| Formula | Symmetry | System | experiment | Functional | Average volume per atom [A^3/atom] |
|---|---|---|---|---|---|
| Nb2NiO8Sn | C2/m | biaxially strained by -0.5% in the (001) plane | - | PET-OMat-S (machine-learned potential) | 14.1 |
| chalcopyrite CuGaSe2 | I-42d | - | volume = 21.76 Å³/atom (293 K, diffraction) | WC | 22.3 |